With AM05, we obtain for HfSiC2 [No. 160] a volume per atom of 12.9 Å³/atom.
Calculations on CdCrTe2 (cadmium chromium telluride) [No. 160] with LDA yield a volume per atom of 30.7 Å³/atom.
Calculations on HfTiMo2Si4 (hafnium titanium molybdenum silicide) [No. 6] with r2SCAN yield a volume per atom of 14.9 Å³/atom.
With PET-OMAD-S+D3(BJ) (machine-learned potential), we obtain for AlB3N4 [No. 25] a volume per atom of 10.3 Å³/atom.
With PW91, we obtain for ZrSiSe4 [No. 65] a volume per atom of 24.1 Å³/atom.
With rev-vdW-DF2, we obtain for W2O5 (tungsten(V) oxide) [No. 65] ((001) in-plane biaxial strain of +1%) a volume per atom of 13.3 Å³/atom.
With vdW-DF-C09, we obtain for FeNi2O3 [P-3m1] (remark: not the ground state) a volume per atom of 9.1 Å³/atom.
With PBE, we obtain for Cd6S3SeTe2 [No. 156] ((0001) in-plane biaxial strain of +1.5%) a volume per atom of 30.4 Å³/atom.
In experiments on unstrained ZnIn2Se4 (I-4), the volume is 26.60 Å³/atom (diffraction). Calculations on defect chalcopyrite zinc indium selenide ((001) in-plane biaxial strain of +1%) with PBE yield a volume per atom of 28.7 Å³/atom.
When unstrained K6Si2O7 (P21/c) is measured, the volume is 17.05 Å³/atom (diffraction). With r2SCAN, we obtain for K6Si2O7 [P21/c] (+3% biaxial strain in the (100) plane) a volume per atom of 17.6 Å³/atom.
Calculations on Sc2Ru3Cu3C2 (scandium ruthenium copper carbide) [No. 47] with PET-MAD-S 1.6 (machine-learned potential) yield a volume per atom of 13.0 Å³/atom.
Calculations on the W-Ta-Mo compound W12TaMo [No. 2] with PBEsol yield a volume per atom of 15.8 Å³/atom.
With r2SCAN, we obtain for TaVWN3 (tantalum vanadium tungsten nitride) [No. 38] ([001] axis strained uniaxially by +2.4%) a volume per atom of 10.1 Å³/atom.
Calculations on SnS2 [P63/mmc] with LDA (remark: doubtful: it relaxed to a cell whose proportions differ from the given one's by over 8%) yield a volume per atom of 20.9 Å³/atom.
With PET-OMat-S (machine-learned potential), we obtain for Mo3Sb7 (trimolybdenum heptaantimonide) [No. 229] (at 4 GPa) a volume per atom of 21.7 Å³/atom.
With PET-OMat-S (machine-learned potential), we obtain for Y3Ga4N7 (yttrium gallium nitride) [No. 12] a volume per atom of 12.4 Å³/atom.
Measurements on InP (F-43m) find a volume of 25.41 Å³/atom (diffraction). With PET-OMAD-S (machine-learned potential), we obtain for rock-salt indium monophosphide [No. 225] a volume per atom of 20.4 Å³/atom.
With PET-OMat-S (machine-learned potential), we obtain for InScAlN3 (indium scandium aluminum nitride) [No. 156] a volume per atom of 13.7 Å³/atom.
With PW91, we obtain for ordered NiGe0.25Si0.75 [No. 6] ([010] axis strained uniaxially by -1%) a volume per atom of 12.7 Å³/atom.
With PBE, we obtain for MoRuN (molybdenum ruthenium nitride) [No. 119] (at 4 GPa) a volume per atom of 11.7 Å³/atom.
In experiments on CuInSe2 (I-42d), the volume is 24.30 Å³/atom (293 K, diffraction). Calculations on chalcopyrite copper indium selenide with PET-OMat-S (machine-learned potential) yield a volume per atom of 25.4 Å³/atom.
Calculations on TaNbCSi [R3m] with PBE yield a volume per atom of 14.2 Å³/atom.
With PBEsol, we obtain for ordered Ta0.2Nb0.8N [No. 8] ((001) in-plane biaxial strain of -3%) a volume per atom of 10.2 Å³/atom.
With GFN1-xTB (tight binding), we obtain for Ge5C3 [No. 215] a volume per atom of 15.3 Å³/atom.
Calculations on AuBO2 [No. 156] with PBE yield a volume per atom of 10.2 Å³/atom.
With PBE, we obtain for Ba2TiNbO6 [P4/mmm] a volume per atom of 13.6 Å³/atom.
Calculations on K2CaH2I2 [No. 123] with PBE+D3(BJ) yield a volume per atom of 31.8 Å³/atom.
With SevenNet-l3i5 (machine-learned potential), we obtain for La4Mn3FeSi4 (lanthanum manganese iron silicide) [No. 121] a volume per atom of 20.2 Å³/atom.
Calculations on the Mo-Ru compound MoRu [No. 187] ((0001) in-plane biaxial strain of -2.4%) with PBE yield a volume per atom of 14.4 Å³/atom.
With PBE+D3(BJ), we obtain for W3ReS8 (tungsten rhenium sulfide) [No. 25] ([001] axis strained uniaxially by +2.4%) a volume per atom of 17.6 Å³/atom.
With PBE, we obtain for the Fe-Ir-Pd compound Fe2IrPd [No. 123] ((001) in-plane biaxial strain of +1.6%) a volume per atom of 13.8 Å³/atom.
With PBE, we obtain for Al3AsSb2 [No. 44] (remark: doubtful) a volume per atom of 27.9 Å³/atom.